Q: What does HSE06 hybrid DFT give for CuAl2O4 spinel (-0.5% uniaxial strain parallel to [001])?
A: The net magnetic moment is 0.14 μB/atom.

Q: What does DFT (PBEsol) give for Zr3V (Cmcm)?
A: The volume is 19.9 Å³/atom.

Task: estimate the CAM-B3LYP result for AgAuZnSiTe4 (I-4).
Answer: theoretical smallest direct gap 2.931 eV

Task: estimate the DFT-LDA result for VSn3Se8 (P-3m1) ((0001)-plane biaxial strain: -2.25%).
Answer: theoretical band gap 0.00 eV

Q: What does RPA@r2SCAN give for pyrite-type SiO2?
A: The formation energy is -2.56 eV/atom.
When SiO2 (cristobalite) is measured, the formation enthalpy is -909.5 kJ/mol (298 K).

Q: What does HSE06 hybrid DFT give for NaCaIrH6 (P42/mmc)?
A: The energy relative to the F-43m order is 6.114 meV/atom.

Q: What does DFT-LDA give for SiBiTe3 (R-3)?
A: The theoretical smallest direct gap is 0.717 eV.
In the lab, it shows a band gap of 0.25 eV (infrared absorption edge).

Task: estimate the r2SCAN meta-GGA result for NbRu3O8 (C2/m) (pressurized to 20 GPa).
Answer: longest distance from Nb to its first shell of neighbours 1.969 Å and change in volume -7.402 %

Q: What does BLYP+D3(BJ) give for Cs2NaP (P63/mmc)?
A: The shear modulus (Hill average) is 8.74 GPa, the Young's modulus (Hill average) is 22.08 GPa, the elastic constant C11 is 31.04 GPa, the elastic constant C12 is 11.63 GPa and the elastic constant C13 is 12.17 GPa.

Task: estimate the DFT (PBEsol) result for SrTiAs2O8 (C2/c).
Answer: formation energy -2.09 eV/atom

Task: estimate the DFT (PBEsol) result for Y6PdIn2 (P-62m).
Answer: formation energy -0.47 eV/atom

Q: What does r2SCAN meta-GGA give for Sn8S4SeTe3 (C2/m)?
A: The shortest distance from S to its first shell of neighbours is 2.857 Å and the longest distance from S to its first shell of neighbours is 3.162 Å.

Task: estimate the r2SCAN+D3(BJ) result for C20H10N2 (P-1) (pressurized to 4.5 GPa).
Answer: volume 8.3 Å³/atom
Experimentally, C20H10N2 (P-1) at ambient pressure has a volume of 10.24 Å³/atom (100 K, diffraction).

Q: What does HSE06 hybrid DFT give for 2H-WTe2?
A: The median energy of the optical transitions is 4.124 eV.

Q: What does r2SCAN meta-GGA give for W3Mo3Pt2 (P-4m2) ((001)-plane biaxial strain: +1.2%)?
A: The strain normal to the (001) plane is -1.533 %.

Task: estimate the r2SCAN meta-GGA result for KBa2BiO5 (Immm).
Answer: mean electron effective mass 0.76 m_e

Task: estimate the r2SCAN meta-GGA result for LaSeI (Pnma) (remark: doubtful: the result may have an error that comes from the set-up or the analysis).
Answer: volume 42.4 Å³/atom

Task: estimate the SCAN result for ZrSiC2 (P63mc).
Answer: mean electron effective mass 0.25 m_e

Task: estimate the r2SCAN-L result for SnTi2Te3Se3 (P3m1).
Answer: density of states within about 0.2 eV of the Fermi level 0.411 states/eV per atom

Task: estimate the DFT-LDA result for SbSe (Imm2) ((010)-plane biaxial strain: -4.5%).
Answer: density of states within about 0.2 eV of the Fermi level 0.117 states/eV per atom

Q: What does PET-MAD-S 1.6 (machine-learned potential) give for Y3GaO6 (Cmc21) ((001)-plane biaxial strain: +1%)?
A: The energy relative to the unstrained cell is 2.231 meV/atom and the mean in-plane stress, positive in tension is 2.631 GPa.

Task: estimate the OFR2 result for U2CoPtSn (Pmc21).
Answer: density of states within about 0.2 eV of the Fermi level 1.514 states/eV per atom, spin polarisation near the Fermi level 58.67 % and largest spin moment on one atom 1.789 μB

Task: estimate the HSE06 hybrid DFT result for NaRhF6 (R-3) (-0.5% biaxial strain in the (0001) plane).
Answer: largest spin moment on one atom 1.364 μB

Task: estimate the PBEsol+SOC result for Fe5GaGe2 (I4/mmm).
Answer: net magnetic moment 0.38 μB/atom